Formula, Symmetry, Case, expt., Theory, Remark, Result
Ge4Te3SSe4, -, sheet, -, DFT-PBE, -, N(E) within ~0.4 eV of EF 0.406 states/eV per atom
SnNiAg2, No. 31, "(100) facet, thickness t = 9.1 Å", -, PET-OMat-S (machine-learned potential), -, surface energy per unit area 0.7 J/m^2
H4NF, No. 186, "(10-10) facet, thickness t = 11.3 Å", -, HSEsol, -, calculated bandgap energy 7.4 eV
Al2ScYO6, No. 155, -, -, DFT-PBE, -, enthalpy of formation -3.2 eV per atom
AuLiO, No. 139, "(100) facet, thickness t = 13.8 Å", -, r2SCAN+SOC, doubtful: it includes the strain energy of another functional's geometry, surface energy per unit area 1.9 J/m^2
AlCuAg2, No. 8, -, -, DFT (LDA), doubtful: it includes the strain energy of another functional's geometry, enthalpy of formation -0.1 eV per atom
SiGeO4, Cmmm, "neutral Ge vacancy, 24-atom cell", -, DFT-PBE, -, average outward displacement of the defect's nearest neighbors 0.076 Å; maximum host-atom displacement 0.126 Å
ZrTiN2, R-3m, "Pb substituting for Zr, 25% Pb", -, DFT-PBE, -, N(E) within ~0.4 eV of EF 0.412 states/eV per atom
TeSe5, No. 1, "H_i (q = 0) defect, periodic cell with 36 atoms", -, PBE+D3, "doubtful: the moment doesn't fit the electron count, so bands are partly filled on this k-mesh", calculated widest gap in the density of states around EF 0.408 eV; calculated HOMO-LUMO energy gap ΔEHL 0.000 eV
TiMo3CN, Imm2, "(100) surface, 8.5 Å film", -, PET-OMAD-S (machine-learned potential), -, surface energy per unit area 2.2 J/m^2
InZnScO4, No. 160, "(11-20) facet, thickness t = 6.9 Å", -, MACE-MPA-0 (machine-learned potential), -, surface energy per unit area 1.0 J/m^2
PbSnSr6O2, No. 225, -, -, PBE+D3(BJ), doubtful, VRH shear modulus G 38.72 GPa; Hill-averaged Young's modulus 91.55 GPa; Hill-averaged Poisson ratio 0.182; longitudinal sound speed in the polycrystalline material 4.281 km s⁻¹; aggregate shear-wave velocity VS 2.669 km s⁻¹; Debye temperature ΘD from the average sound velocity 291.9 K
SnZr2Hf3, No. 25, -, -, DFT-r2SCAN, -, N(E) within ~0.4 eV of EF 0.831 states/eV per atom
Zr3N2, No. 167, "C_N defect, 1 in every 12 substituted", -, DFT-PBE, doubtful: it includes the strain energy of another functional's geometry, substitution energy 1.9 eV
PbSiC2, R3m, "(11-20) surface, 3.4 Å film", -, PET-OMAD-S (machine-learned potential), -, surface energy per unit area 1.2 J/m^2
WNiO4, No. 13, "(001) facet, thickness t = 5.0 Å", -, DFT-PBE, -, surface energy per unit area 0.8 J/m^2
AlGa2N3, No. 119, "Ga_Al (q = 0) defect, periodic cell with 30 atoms", "AlGa2N3 (alloy, P63mc): band gap 4.09 eV (film, photoluminescence peak)", HSE06@PBE, -, calculated widest gap in the density of states around EF 3.677 eV; calculated HOMO-LUMO energy gap ΔEHL 3.677 eV
Ga2In3P2As3, No. 160, -, -, MACE-MPA-0+D3(BJ) (machine-learned potential), -, bulk modulus B 64 GPa
SnSiGe2, R3m, "Al substituting for Si, 1 in 7", -, optB86b-vdW, doubtful: it includes the strain energy of another functional's geometry, substitution energy -0.3 eV
ZnHgSeTe, No. 160, "(11-20) facet, thickness t = 6.5 Å", -, DFT-PBEsol, -, EA 4.3 eV
Sn, Fm-3m, -, "Sn (I41/amd): volume 27.06 Å³/atom (298 K, diffraction)", DFT-PBE, -, cell volume per atom 28 A^3/atom
Ga2AlAs2Sb, I-4m2, -, -, PET-OMAD-S (machine-learned potential), -, cell volume per atom 25 A^3/atom
bcc In, -, "Pb_In defect, 1 in every 32 substituted", -, SevenNet-0 (machine-learned potential), -, substitution energy 0.0 eV
epsilon-FeSi-type NiSi, -, "(001) facet, thickness t = 8.9 Å", -, WC, -, N(E) within ~0.2 eV of EF 0.316 states/eV per atom